Computed values

Calculations on FeCuNa₂O₄ (No. 12) with PBE+U yield a calculated energy gap of 0.38 eV.
With HSE, we obtain for TiNiCu₄Se₄ (No. 82) a calculated energy gap of 1.14 eV.
With r²SCAN, we obtain for Ca₂C₂S (No. 129) a calculated energy gap of 2.09 eV.
Calculations on TaO₂Br (No. 63) with G0W0 with spin-orbit coupling yield a calculated energy gap of 3.66 eV.
With HSE, we obtain for Lu₂BaF₈ (No. 12) a calculated energy gap of 9.45 eV.
With r²SCAN, we obtain for cuprite-type Au₂O a calculated energy gap of 0.27 eV.
Calculations on Gd₂CCl₂ (No. 156) with r2SCAN+rVV10 yield a calculated energy gap of 1.12 eV. As measured, Gd2CCl2 (layered trigonal MXene-type, P-3m1) has a band gap of 0.39 eV (powder, UV-vis-NIR diffuse reflectance).
With r²SCAN, we obtain for MgH₅B (No. 57) a calculated energy gap of 5.37 eV.
With HSE, we obtain for ordered Ba₀.₅Sr₀.₅S (No. 129) a calculated energy gap of 3.17 eV.
With HSE, we obtain for Li3La3Sb4 (I-43d) a calculated energy gap of 0.58 eV.
Calculations on W₃P₂ (No. 115) with r²SCAN yield a calculated energy gap of 0.00 eV.
Calculations on HfPdS₂ (No. 62) with HSE yield a calculated energy gap of 1.44 eV.
Calculations on ordered Mg₀.₂₅Zn₀.₇₅Te (No. 121) with HSE yield a calculated energy gap of 2.46 eV. Experiment gives Mg0.25Zn0.75Te (alloy, F-43m) a band gap of 2.4 eV (UV-vis-NIR transmittance).
With r²SCAN, we obtain for YOBr (No. 129) a calculated energy gap of 5.09 eV.
Calculations on Al₃La₂I₁₂Cl₃ (No. 155) with r²SCAN yield a calculated energy gap of 3.07 eV.
With HSE, we obtain for PtTl₂F₆ (No. 225) a calculated energy gap of 4.08 eV.
With r²SCAN, we obtain for ScEuF₆ (No. 225) a calculated energy gap of 0.95 eV.
Calculations on La₆Ba₂O₁₁ (No. 166) with HSE yield a calculated energy gap of 4.08 eV.
With r²SCAN, we obtain for Ni₂Co₅V (No. 47) a calculated energy gap of 0.00 eV.
With DD-r2SCANH, we obtain for AlLiF₄ (No. 119) a calculated energy gap of 14.46 eV.
With HSE, we obtain for ZnBaSbF (No. 129) a calculated energy gap of 0.13 eV.
With r²SCAN, we obtain for NaMn3O6 (P1) a calculated energy gap of 1.31 eV.
Calculations on AlYBaSe₄ (No. 4) with r2SCAN+rVV10 yield a calculated energy gap of 2.05 eV.
With GW (G₀W₀@r2SCAN), we obtain for NbRhO₄ (No. 109) (start: r²SCAN) a calculated energy gap of 1.94 eV.
With r²SCAN, we obtain for BiAgCs₂I₆ (No. 225) a calculated energy gap of 1.11 eV.
Calculations on ZnNa₅SiP (No. 160) with r²SCAN yield a calculated energy gap of 0.27 eV.
Calculations on BeMgTe₂ (No. 33) with HSE yield a calculated energy gap of 3.26 eV.
Calculations on MnLi₂O₂ (No. 5) with HSE yield a calculated energy gap of 2.65 eV.
Calculations on Pb₂OF₂ (No. 62) with HSE yield a calculated energy gap of 3.85 eV.
With r2SCAN+rVV10, we obtain for HBr₂ (No. 12) a calculated energy gap of 2.40 eV.
Calculations on matlockite-type BaClF with r2SCAN0 yield a calculated energy gap of 7.88 eV.
With PBE0, we obtain for Pb₃SrF₈ (No. 6) a calculated energy gap of 6.53 eV.